Calculated properties

Formula  Space group  Case  observed  Functional  Remark  Result
cubic uranium diantimonide  Pa-3, no. 205  -  -  DFT-PBEsol  -  lowest zone-centre optic mode frequency (negative when imaginary) -27.02 1/cm
MnNiAl2  P4/mmm  -  -  r2SCAN+rVV10  -  enthalpy of formation -0.51 eV per atom
tetragonal Pd3Mn2  I4/mmm, no. 139  spins 120° spiral  -  DFT-PBEsol  -  calculated Eg 0.00 eV
tetragonal GaK2H5  P4/mmm, no. 123  -  -  PET-OMat-S (machine-learned potential)  -  B0 19 GPa
tetragonal Sn8InTlZn6Ba4  I-42m, no. 121  -  -  DFT-r2SCAN  doubtful  near-Fermi-level density of states (DOS, window half-width ≈ 0.4 eV) 0.227 states/eV per atom
CaGdSeS  P4mm  -  -  DFT-r2SCAN  not the ground state; without LO-TO splitting  highest-frequency Γ mode without LO–TO splitting 276 1/cm
orthorhombic ordered Ga0.8Al0.2As0.2P0.8  Imm2, no. 44  -  -  SCAN+rVV10  doubtful  electron effective mass m* 0.31 m₀
Mg2HfAu2Ga2  R-3m  -  -  PET-OMat-S (machine-learned potential)  -  polycrystalline shear modulus in the Voigt-Reuss-Hill approximation 42.47 GPa; modulus of elasticity (Hill average) 109.3 GPa; single-crystal elastic constant C11 160.3 GPa; single-crystal elastic constant C12 75.87 GPa; single-crystal elastic constant C13 50.05 GPa; single-crystal elastic constant C33 116.5 GPa
Li2NbF6  P-31m  -  volume 10.95 Å³/atom (diffraction)  SCAN+rVV10  -  volume 10.4 Å^3/atom
tetragonal GaYO3  P4mm, no. 99  -  -  rev-vdW-DF2  -  B0 117 GPa
trigonal Sr2SH2  P-3m1, no. 164  -  -  vdW-DF-cx  -  electron effective mass m* 0.56 m₀
hexagonal Na3Sr3Sb2Bi  P-62m, no. 189  -  -  SCAN+rVV10  -  electron effective mass m* 0.13 m₀